{"compound": "HfO2", "space_group": "R-3", "method": "HSE06+D3", "E_form [eV atom⁻¹]": -3.53, "expt.": "HfO2 (phase not stated): formation enthalpy = -271.1 kcal/mol (298 K)"}
{"compound": "CaMgSn2S4", "space_group": "R3m", "method": "r2SCAN+rVV10", "E_form [eV atom⁻¹]": -1.21}
{"compound": "tetragonal DyYbMg4Cd2", "space_group": "P-4m2, #115", "method": "r2SCAN", "E_form [eV atom⁻¹]": -0.22}
{"compound": "VWSi4N8", "space_group": "Pmma", "method": "r2SCAN", "E_form [eV atom⁻¹]": -1.12}
{"compound": "tetragonal BePdO2", "space_group": "P42/mmc, #131", "method": "r2SCAN", "E_form [eV atom⁻¹]": -1.70}
{"compound": "W29Si40Bi8As2", "space_group": "P4/mmm", "method": "r2SCAN", "E_form [eV atom⁻¹]": -0.22}
{"compound": "tetragonal Y2Au2In", "space_group": "P4/mbm, #127", "method": "r2SCAN", "E_form [eV atom⁻¹]": -0.91}
{"compound": "cubic CdMnFe4O8", "space_group": "F-43m, #216", "method": "r2SCAN+U", "E_form [eV atom⁻¹]": -1.69}
{"compound": "rhombohedral Li2Ca2N", "space_group": "R-3m, #166", "method": "r2SCAN+rVV10", "E_form [eV atom⁻¹]": -0.52}
{"compound": "ZrSiSe", "space_group": "P4/nmm", "method": "r2SCAN+rVV10", "E_form [eV atom⁻¹]": -1.24}
{"compound": "rhombohedral ScMo2B6", "space_group": "R-3m, #166", "method": "r2SCAN", "E_form [eV atom⁻¹]": -0.64}
{"compound": "monoclinic CsFeAl2F9", "space_group": "C2/c, #15", "method": "r2SCAN", "E_form [eV atom⁻¹]": -3.44}
{"compound": "Li10Bi4Te3", "space_group": "P4/mmm", "method": "r2SCAN+rVV10", "E_form [eV atom⁻¹]": -0.78}
{"compound": "monoclinic Ag2MgGeTe4", "space_group": "Pc, #7", "method": "r2SCAN+rVV10", "E_form [eV atom⁻¹]": -0.29}
{"compound": "tetragonal Bi2P3N7", "space_group": "P-421m, #113", "method": "r2SCAN", "E_form [eV atom⁻¹]": -0.24}
{"compound": "K2ZrO3", "space_group": "Pnma", "method": "HSE06+D3", "E_form [eV atom⁻¹]": -2.62}
{"compound": "tetragonal FeRh2O4", "space_group": "I41/amd, #141", "method": "r2SCAN+U", "E_form [eV atom⁻¹]": -1.15}
{"compound": "tetragonal KCuAl2Te4", "space_group": "I-4, #82", "method": "r2SCAN+rVV10", "E_form [eV atom⁻¹]": -0.50}
{"compound": "orthorhombic FeGaN2", "space_group": "Pna21, #33", "method": "r2SCAN", "E_form [eV atom⁻¹]": -0.34}
{"compound": "orthorhombic CsCuO", "space_group": "Cmce, #64", "method": "r2SCAN+U", "E_form [eV atom⁻¹]": -1.10}
{"compound": "tetragonal In4Sn2Bi", "space_group": "I4/mmm, #139", "method": "PBEsol", "E_form [eV atom⁻¹]": 0.02}
{"compound": "rhombohedral CaMg3Cu20CdZn15", "space_group": "R3m, #160", "method": "r2SCAN", "E_form [eV atom⁻¹]": -0.04}
{"compound": "tetragonal Be2GeO4", "space_group": "I-4, #82", "method": "r2SCAN", "E_form [eV atom⁻¹]": -2.40}
{"compound": "hexagonal Zr3Ag", "space_group": "P63/mmc, #194", "method": "r2SCAN+rVV10", "E_form [eV atom⁻¹]": 0.10}
{"compound": "TaNbMoSi6", "space_group": "P2/m", "method": "r2SCAN", "E_form [eV atom⁻¹]": -0.42}
{"compound": "Sc2Ga2Hf5O16", "space_group": "C2/m", "method": "r2SCAN0", "E_form [eV atom⁻¹]": -3.51}
{"compound": "rhombohedral KBa2P", "space_group": "R-3m, #166", "method": "r2SCAN", "E_form [eV atom⁻¹]": -0.78}
{"compound": "tetragonal BeP2", "space_group": "P41212, #92", "method": "r2SCAN", "E_form [eV atom⁻¹]": -0.38}
{"compound": "CuGaAlF7", "space_group": "Imma", "method": "r2SCAN+D4", "E_form [eV atom⁻¹]": -2.89}
{"compound": "monoclinic La9BiP6S2", "space_group": "P2/m, #10", "method": "r2SCAN", "E_form [eV atom⁻¹]": -1.93}
{"compound": "monoclinic Si2Te3", "space_group": "C2/m, #12", "method": "r2SCAN", "E_form [eV atom⁻¹]": -0.10, "expt.": "Si2Te3 (P-31c): formation enthalpy = -18.3 kcal/mol, or -0.159 eV/atom (mass spectrometry of vapour)"}
{"compound": "2H-MoTe2", "space_group": "P63/mmc", "method": "optB86b-vdW", "E_form [eV atom⁻¹]": -0.25, "expt.": "MoTe2 (P21/m): formation enthalpy = -84 kJ/mol (powder, 298.15 K, quoted from O'Hare and Hope)"}